Simulation summary

We ran DFT-HSE06 on Ba₅O₂Sb₂ (P4/mmm, no. 123) and found that its calculated least direct gap is 0.87 eV.
When CrNbO4 (alloy, P42/mnm) is measured, the bulk modulus is 180 GPa. We ran DFT-r2SCAN on chromium niobate (CrNbO₄) (C2/m, no. 12) and found that its bulk modulus is 179 GPa.
We ran perturbation theory (r²SCAN) on C₃CoN₃Sr₃ (P6₃/m, no. 176) and found that its electronic permittivity, as AMSET was given it is 5.5.
We ran Boltzmann equation in r²SCAN on rocksalt magnesium sulphide (Fm3̄m, no. 225) and found that its share of the lattice thermal conductivity that is tunnelling between modes at 300 K by the Boltzmann equation in r2SCAN is 1.20 %, its ratio of the best direction's lattice thermal conductivity to the worst's at 300 K by the Boltzmann equation in r2SCAN is 1.00, its lattice thermal conductivity in its worst direction at 300 K by the Boltzmann equation in r2SCAN is 16.96 W/(m K), its mean width of the phonons, as a share of their frequency, in r2SCAN at 300 K is 1.3 % and its mean lattice thermal conductivity at 300 K by the Boltzmann equation in r2SCAN is 16.96 W/(m K).
When AgCd2AlTe4 (I-42m) is calculated with r²SCAN+rVV10, the magnetic moment is 0.00 μB per atom.
When RbSmS2 (R-3m) is calculated with r²SCAN+rVV10 (remark: 4f levels left out), the calculated band gap is 2.54 eV.
We ran r²SCAN, with independent particles on rock-salt YN (Fm-3m) (gap: own, wavelength: 365, period: 100, width: 30, height: 150) and found that its film's refractive index n at 365 nm is 2.58 and its film's extinction coefficient k at 365 nm is 0.90.
We ran DFT-PBEsol on InN₂Y₃ (P6₃/mmc, no. 194) and found that its phonon-limited resistivity at 300 K is 27.1 μΩ cm.
When S₂SeZn₃ (Cc, no. 9) is calculated with r²SCAN+rVV10, the formation energy is -0.92 eV per atom.
When CHf₃N₂ (105) (Immm, no. 71) is calculated with DFT-r2SCAN, the work function is 2.31 eV.
We ran r²SCAN+U on CuMg2V2O8 (P21/c) and found that its lowest optical vibration is 118 cm⁻¹.
When P₂PtSi₃ (P1, no. 1) is calculated with HSE06 with spin-orbit coupling where it matters, at 300 K, the density-of-states mass of the holes in HSE06 is 0.49 mₑ.
When AlSbTeZn (R3m, no. 160) is calculated with Boltzmann equation in r²SCAN, the share of the lattice thermal conductivity that is tunnelling between modes at 300 K by the Boltzmann equation in r2SCAN is 0.27 %, the ratio of the best direction's lattice thermal conductivity to the worst's at 300 K by the Boltzmann equation in r2SCAN is 1.12, the lattice thermal conductivity in its worst direction at 300 K by the Boltzmann equation in r2SCAN is 14.41 W/(m K), the mean width of the phonons, as a share of their frequency, in r2SCAN at 300 K is 0.7 % and the mean lattice thermal conductivity in r2SCAN at 300 K is 15.56 W/(m K).
When Ba₃CdO₄ (0001) (R3̄c, no. 167) is calculated with DFT-r2SCAN, the surface energy is 0.41 J/m².
When Ni₆Si₄Tm (P6̄m2, no. 187) is calculated with phonons alone in r²SCAN, at 300 K, the mean free path of electrons at 300 K in r2SCAN, with any correction for spin-orbit coupling is 8.2 nm and the phonon-limited resistivity at 300 K is 25.04 μΩ cm.
We ran strained cells' levels (r²SCAN, without spin-orbit coupling) on Al2TeSe4 (I4/m) and found that its electrons' deformation potential is 3.0 eV.